DFT results

SnGe2O6 [C2] / LDA (remark: doubtful) / hole effective mass m_h* harmonically averaged over directions 4.678 m0
GeP, Si_P (site 1 of 3) in a sheet, substituted fraction x = 1/18 / MACE-MPA-0+D3(BJ) (machine-learned potential) / substitution energy E_sub 0.6 eV
(0 1 0)-oriented chalcostibite CuSbS₂ surface [#62], 7.7 Å thick film / PET-MAD-S 1.6 (machine-learned potential) / specific surface energy 0.3 J m⁻²
ZrTiO₄ [#51] / HSE06 / calculated bandgap 3.6 eV [lab value: ZrTiO4 (alloy, Pbcn): band gap = 3.65 eV (diffuse reflectance at room temperature)]
YN [#194] / LDA / calculated width of the largest electronic gap close to E_F 0.609 eV / calculated E_gap (HOMO-LUMO) 0.609 eV [lab value: YN (Fm-3m): band gap = 1.5 eV]
Cd₄S₂SeTe [#8] / Stillinger-Weber (force field) / softest optical mode frequency at q = 0 (negative if unstable) 70.00 cm^-1
trigonal Se, Hᵢ⁰, 27-atom supercell, elemental reference states / PBE+D3(BJ) (remark: doubtful) / defect formation enthalpy ΔH_f 0.8 eV
(1 1 0)-oriented TlPbI₃ surface [#63], 17.5 Å thick film / HSE03 / calculated bandgap 2.9 eV [lab value: bulk TlPbI3 (Cmcm): band gap = 2.3 eV]
TiTa [Cmmm], (010) surface, 13.9 Å film / vdW-DF-cx (remark: doubtful: it includes the strain energy of another functional's geometry) / specific surface energy 2.4 J m⁻²
HfZrO3Te [Pmm2] / PBE+D3(BJ) / average volume per atom 18 Å3/atom
Ba₂F₂BrCl [#99], Se_Cl, substituted fraction x = 1/4 / MACE-MPA-0+D3(BJ) (machine-learned potential) / substitution energy E_sub 2.8 eV
(0 1 0)-oriented ScIn₂AlN₄ surface [#8], 6.8 Å thick film / r²SCAN / ionization potential 5.1 eV
FeCo2Pt3 [C2/m] / PBE / heat of formation -0.1 eV per atom
Mg₂STe [#156], Teᵢ⁰, supercell of 32 atoms / LDA / calculated width of the largest electronic gap close to E_F 1.083 eV / calculated E_gap (HOMO-LUMO) 1.083 eV
BaSrTi₂Te₆ [#187] / PW91 / calculated bandgap 0.0 eV
MgZnO₂ [#156], N_O (next to 3 Mg and 1 Zn), substituted fraction x = 1/18 / r²SCAN / net spin magnetization integrated over the cell 1 μ_B / largest atomic spin magnetic moment 0.522 μ_B